DFT results

1. tetragonal CaCu2As2 (I4/mmm): r²SCAN width of the hyperbolic range of photon energy 0.00 eV, chroma C* 1, lightness L* 71, redness a* 0.00, yellowness b* -1, least plasma energy over polarisations 3.92 eV
2. rhombohedral Ti5Ga2C3 (R-3m): r²SCAN net moment 0.00 μB per atom
3. K2CaRhSi (P4/nmm): r²SCAN density 2.12 g/cm³, cohesive energy 3.26 eV/atom
4. tetragonal Rh2CoSn (I4/mmm): r²SCAN largest atomic moment 2.13 μB, magnetisation 0.55 T, size of the spin polarisation at Fermi level 21 % [measured: saturation moment per atom 0.61 μB]
5. cubic ErAg2In (Fm-3m): PBEsol, Reuss's bound at 300 K Reuss bulk modulus at 300 K by PBEsol 87.3 GPa
6. ScNiAs (F-43m): r2SCAN+rVV10 density 6.16 g/cm³, energy above competing phases 19 meV/atom, cohesive energy 5.15 eV/atom
7. tetragonal BaNb2O6 (P4): r²SCAN electronic permittivity 5.03, lowest optical vibration at Γ 24 cm⁻¹, highest vibration at Γ, with the longitudinal shift 919 cm⁻¹
8. tetragonal CuInBr4 (P-42c): HSE calculated least direct gap 2.57 eV
9. tetragonal HoNiP2 (I-4m2): r²SCAN (remark: 4f moments left out) net moment 0.00 μB per atom
10. orthorhombic NaAuSe (Cmme): r2SCAN+rVV10 static permittivity 8.1
11. LiMg2In3 (Pmma), wavelength: 250, thickness: 10: PBEsol, from the optical spectrum plasma energy of the free electrons 6.75 eV
12. trigonal ZrS2 (P-3m1): derived from a calculation of effective masses (r2SCAN on HSE06+D3's structure, without spin-orbit coupling) mean electron mass within the layers in r2SCAN 0.52 mₑ
13. Ba2AlSbO6 (Fm-3m): r²SCAN net moment 0.00 μB per atom
14. ZnIn2S4 (R3m): HSE06+D3 volume 22.1 Å³ per atom [measured: volume 22.90 Å³/atom (diffraction)]
15. Pb3V2O8 (P-1): r²SCAN net moment 0.00 μB per atom
16. Ca3Al2N4 (P21/c): r²SCAN volume 13.6 Å³ per atom [measured: volume 13.71 Å³/atom (293 K, diffraction)]
17. orthorhombic YNiGe3 (Cmmm): r²SCAN energy of formation -0.61 eV per atom
18. tetragonal Li4AgCl5 (I4/mmm): DD-RSH-CAM with spin-orbit coupling calculated band gap 5.47 eV
19. tetragonal NaCdAs (P4/nmm): HSE calculated least direct gap 0.47 eV
20. hexagonal LaCl3: HSE volume 27.0 Å³ per atom
21. tetragonal KLiZnSe2 (I-4m2): r²SCAN (remark: without LO-TO splitting) top optical phonon 383 cm⁻¹
22. SrAg5 (P6/mmm): r²SCAN net moment 0.00 μB per atom
23. monoclinic GaTeI (P2_1/c): r2SCAN+D4 energy of formation -0.50 eV per atom
24. monoclinic CuAlSi2As4 (Pc): r²SCAN density-of-states mass of the electrons 0.34 mₑ, electron mass in the lightest direction 0.23 mₑ, electron mass in the heaviest direction 0.67 mₑ, electrons' distance to the next band at their edge 0.42 eV, density-of-states mass of the holes 0.39 mₑ, hole mass in the lightest direction 0.11 mₑ
25. rhombohedral Bi2Te3 (R-3m): HSE06+D3 volume 32.4 Å³ per atom [measured: volume 33.95 Å³/atom (diffraction)]
26. tetragonal YB2C2 (P4/mbm): r²SCAN energy of formation -0.53 eV per atom
27. trigonal Cs[B(OH)3]Cl (P3): r²SCAN volume 16.6 Å³ per atom
28. chalcopyrite AgFeSe2: r²SCAN density 5.56 g/cm³, cohesive energy 3.47 eV/atom
29. cubic ScTi3CN3 (Pm-3m): r²SCAN resistivity at 300 K of a square wire 8 nm wide in r2SCAN 26.2 μΩ cm
30. orthorhombic Tl2P2S6 (Immm): r²SCAN electronic permittivity 5.83
31. TlRaCoF6 (F-43m): r2SCAN+U density 7.04 g/cm³, energy above competing phases 40 meV/atom
32. tetragonal RbAgCdAs4 (I-4m2): r2SCAN+rVV10 net moment 0.00 μB per atom